Compound & Symmetry & Functional & Volume [Å³ per atom] & expt. \\
\hline
LiMnSb & P4/nmm & DFT-PBE & 19.7 & - \\
ThCo3Cu2 & R3m & DFT-r2SCAN & 14.7 & - \\
Os$_2$MgO$_6$ & P4$_2$/mnm & DFT-r2SCAN & 10.8 & - \\
Te$_4$O$_{11}$F$_2$ & C2/c & DFT-r2SCAN & 12.0 & - \\
AgNaCs$_2$Cl$_6$ & Fm$\bar{3}$m & DFT-r2SCAN & 29.0 & - \\
TlCN & R3m & r²SCAN+rVV10 & 19.4 & - \\
HgSrO$_2$ & R$\bar{3}$m & r²SCAN+rVV10 & 19.9 & HgSrO2 (P3221): volume 20.14 Å³/atom (diffraction) \\
DyLiS$_2$ & P6$_3$mc & r²SCAN+rVV10 & 20.2 & - \\